Simulation summary

We ran rMS-RPBEl on BaPtAl2 in Cmcm (remark: doubtful: it includes the strain energy of another functional's geometry) and found that its E_f is -0.77 eV/atom.

We ran PET-MAD-S 1.6+D3(BJ) (machine-learned potential) on Ga5N2P2As in Imm2 and found that its E_f is -0.37 eV/atom.

When substitutional niobium (NbAg) in hcp elemental silver (on 1 of 36 sublattice sites) is calculated with mBEEF (remark: doubtful), the D(E) averaged from about 0.4 eV below to about 0.4 eV above E_F is 0.368 states/eV per atom.

We ran r2SCAN on Zn3Al3Ga2 in R-3m and found that its average volume per atom is 15.8 A^3/atom.

When La6Sn2Te3S in P-1 is calculated with PBEsol, the D(E) averaged from about 0.4 eV below to about 0.4 eV above E_F is 0.444 states/eV per atom.

We ran HSE06 on tantalum on the calcium site (Ta_Ca) in calcium metavanadate (CaV2O6) in C2/m (doped with 25% tantalum) and found that its cell spin magnetic moment is 3 μB.

When the (100) surface of Na2MgSnSe4 in I-4 (6.9 Å film) is calculated with HISS, the calculated bandgap energy is 3.10 eV.

We ran BEEF-vdW on a (110)-oriented LaNb2O6 surface in C2/m (11.0-Å-thick slab) (remark: doubtful: it includes the strain energy of another functional's geometry) and found that its surface energy per unit area is 0.67 J/m2.

When Al5InSb6 in P31m is calculated with PET-OMAD-S+D3(BJ) (machine-learned potential), the VRH shear modulus G is 25.05 GPa, the Young's modulus (Voigt–Reuss–Hill average) is 65.13 GPa, the mixing energy relative to InSb and AlSb in the P63mc structure is 0.943 meV/atom, the ν_VRH is 0.300, the calculated Vickers hardness (empirical relation) is 3.783 GPa and the polycrystalline longitudinal sound velocity is 4.324 km s⁻¹.

We ran HSE06 on a (101)-oriented PdAuIn4 surface in P4/mmm (7.4-Å-thick slab) and found that its workfunction is 4.06 eV.

When tantalum on the titanium site (Ta_Ti) (site 2 of 2) in Ti3VC3 in Cmcm (on 1 of 12 sublattice sites) is calculated with HSEsol, the D(E) averaged from about 0.4 eV below to about 0.4 eV above E_F is 0.259 states/eV per atom.

When a neutral lanthanum interstitial (La_i) in La2Ag4ZnAl3 in C222 (30 atoms/cell) is calculated with PBEsol, the D(E) averaged from about 0.4 eV below to about 0.4 eV above E_F is 0.571 states/eV per atom.

When neutral antisite tin on the calcium sublattice (SnCa) in Ca2Zn3Ga4Sn in P-4m2 (30 atoms/cell) is calculated with r2SCAN, the D(E) averaged from about 0.4 eV below to about 0.4 eV above E_F is 0.236 states/eV per atom.

We ran PBEsol on a neutral In vacancy (3-fold site) in IrIn3 in Cmcm (24-atom cell, In-rich) and found that its E_form is 1.56 eV.

When Au substituting for Ni (6-fold site) in PuNi5 in P6/mmm (1 in 30) is calculated with r2SCAN (remark: doubtful), the ΔE_sub is 0.15 eV.

When the (100) surface of AgCu2Al in Pmmn (4.3 Å film) is calculated with PBEsol, the surface energy per unit area is 1.30 J/m2.

When a free-standing 2D crystal of HfZrS2Se2 in C2/m (1L nanosheet) is calculated with r²SCAN+rVV10, the reciprocal of the direction-averaged inverse hole effective mass is 0.230 m_e.

We ran PBEsol on a (110)-oriented YAlC surface in Cmcm (13.0-Å-thick slab) and found that its surface energy per unit area is 2.23 J/m2.

We ran HLE16 on a free-standing 2D crystal of TaOI2 and found that its conduction band minimum below the vacuum level is 5.67 eV.

When Y3Ru3Ga8 in C2/m is calculated with r2SCAN, the unit-cell edge length a is 13.17 Å, the cell parameter along the b axis is 9.676 Å and the c-axis lattice parameter is 4.166 Å.

When CoPt3 in I4/mmm is calculated with MEAM (force field), the stiffness matrix element C44 is 104.9 GPa, the ν_VRH is 0.368, the polycrystalline longitudinal sound velocity is 4.363 km s⁻¹, the transverse wave speed c_T in a polycrystalline solid is 1.992 km s⁻¹ and the Debye characteristic temperature from elastic data is 275.1 K.

When AlNbC2 in R-3m is calculated with r²SCAN+SOC, the calculated bandgap energy is 0.00 eV.

When Ca3Mg2NbO6 in C2 is calculated with PBEsol, the E_f is -2.55 eV/atom.

We ran LAK on a (11-20)-oriented FrCrSe2 surface in R-3m (7.7-Å-thick slab) and found that its total magnetic moment per atom is 0.75 Bohr magnetons per atom.

When a (11-20)-oriented CuAlF6 surface in R-3 (4.8-Å-thick slab) is calculated with r2SCAN, the conduction band minimum below the vacuum level is 9.30 eV.

When Mo3Si4Ge2 in C2 is calculated with r2SCAN, the average volume per atom is 13.9 A^3/atom.

We ran r2SCAN on a neutral vacancy on the phosphorus sublattice (VP) (next to 1 Ag, 2 Hg and 1 P) in Ag5Hg4P8Cl5 in C2/m (44-atom simulation cell, with respect to the elemental phases) and found that its E_form is 2.55 eV.

We ran HSE06 on LiGaSi2O6 in C2/c and found that its unit-cell edge length a is 9.592 Å, its cell parameter along the b axis is 8.630 Å and its c-axis lattice parameter is 5.276 Å. In experiments on it, a = 9.593, b = 8.584, c = 5.284 Å (powder, 295 K, X-ray diffraction, on the paper's own axes).

We ran LDA on fluorine on the oxygen site (FO) in La2Cd2PSbO2 in P4mm (on 1 of 8 sublattice sites) and found that its calculated largest eigenvalue gap in the neighborhood of the Fermi level is 0.532 eV and its calculated ε(lowest unoccupied) − ε(highest occupied) is 0.000 eV.

We ran RS-DDH on iron on the gallium site (FeGa) in β-gallium monosulfide in P6_3/mmc (on 1 of 16 sublattice sites) and found that its calculated ε(lowest unoccupied) − ε(highest occupied) is 1.188 eV, its cell spin magnetic moment is 5 μB and its highest spin moment of any atom is 3.708 μB.

When Pd6CuGa in P4/mmm is calculated with r2SCAN, the D(E) averaged from about 0.4 eV below to about 0.4 eV above E_F is 0.839 states/eV per atom.

When HfTi2Al4 in I4/mmm is calculated with PBEsol, the average volume per atom is 16.7 A^3/atom.